Computed values

compound  symmetry  system  theory  average volume per atom [Å³ per atom]  experimental value
cubic perovskite BaIrO<sub>3</sub>  -  -  CHGNet 0.3.0 (machine-learned potential)  14  volume 13.79 Å³/atom (diffraction)
FePt<sub>2</sub>Ni<sub>4</sub>  R-3m  -2.4% biaxial strain in the (0001) plane  PET-OMat-S (machine-learned potential)  12  -
ordered InP<sub>0.8</sub>As<sub>0.2</sub>  R3m  -  DFT-PBEsol  26  -
MnFeCo<sub>4</sub>Ni<sub>2</sub>  P3m1  +2% biaxial strain in the (0001) plane  PET-OMat-S (machine-learned potential)  11  -